DFT results

FeSb2 (I4/mcm) by DFT-LDA (remark: not the ground state) -> computed energy gap 0.00 eV [observed: FeSb2 (marcasite, Pnnm): band gap = 0.03 eV (single crystal, electrical resistivity)]
zinc monoxide by BLYP -> computed energy gap 0.82 eV [observed: band gap = 3.2 eV (wurtzite)]
NaH2AlCO5 (Imma), uniaxial [001] strain of -2% by DFT (PBEsol) -> computed energy gap 5.14 eV
PdNi3Ge2Si2 (Pm), -2% uniaxial strain along [100] by DFT (PBEsol) -> computed energy gap 0.00 eV
In2PAs (Pmm2), +1.5% biaxial strain in the (001) plane by DFT (PBEsol) -> computed energy gap 0.00 eV
Al2In4P5Sb (Pm) by HSE06@PBE -> computed energy gap 0.98 eV
chromic anhydride (Ama2) by DFT-LDA -> computed energy gap 1.79 eV [observed: band gap = 2.0 eV]
Al2GaInSe6 (R3), pressure: 6 GPa by PBE+D3(BJ) -> computed energy gap 0.62 eV
Hf2S5SeZr (P3m1) by HSE06@PBE -> computed energy gap 1.41 eV
AlAs2In2P (Cm) by TPSS -> computed energy gap 1.04 eV
CoCrGe2 (P2_1), ε = -3% along [001], all other strain components zero by DFT (PBE) -> computed energy gap 0.00 eV
O6Pb2SnTi (Pmm2), [010], [001] shear strain component = +5.4% by LDA+U -> computed energy gap 1.95 eV
silver monobromide, two-dimensional structure by HSE06 hybrid DFT -> computed energy gap 3.01 eV
TiSi2-type Al2Ru, uniaxial [100] strain of +1% by DFT-LDA (remark: doubtful: the gap is so narrow that the bands may be crossed or inverted) -> computed energy gap 0.11 eV [observed: unstrained Al2Ru (Fddd): band gap = 0.3 eV (polycrystal, 95% dense, Arrhenius fit of resistivity above 500 K)]
B4Fe2Mo (Immm), +2.25% (100) biaxial strain by DFT-LDA -> computed energy gap 0.00 eV
Pb2SnS2Se (Imm2), +3% biaxial strain in the (001) plane by r2SCAN meta-GGA (remark: doubtful: the gap is so narrow that the bands may be crossed or inverted) -> computed energy gap 0.12 eV
HfZrN2F2 (P-4m2) by GW (G0W0@PBEsol) -> computed energy gap 4.81 eV
BiMnSbTe4, two-dimensional structure, isotropic in-plane strain of +3.6% by HSE06 hybrid DFT -> computed energy gap 0.82 eV
rhombohedral bismuth iron oxide (R3c), uniaxial [0001] strain of +1% by rSCAN (remark: not the ground state) -> computed energy gap 0.78 eV
MoSi (Cmmm) by rSCAN -> computed energy gap 0.00 eV
ordered Cd0.5Zn0.5Se (P3m1) by PBE+SOC -> computed energy gap 0.83 eV [observed: Cd0.5Zn0.5Se (alloy, F-43m): band gap = 2.1 eV (experimental value quoted from Adachi's 2009 compilation)]
vacancy-ordered double perovskite rubidium hexachloropalladate(IV) (Fm-3m) by HSE06@PBE -> computed energy gap 2.53 eV
CdHgSe3Zn (P3m1) by HSE06 hybrid DFT -> computed energy gap 0.89 eV
ordered Ni2Ge0.5Sn0.5 (P-6m2), pressure: 2.5 GPa by r²SCAN+rVV10 -> computed energy gap 0.00 eV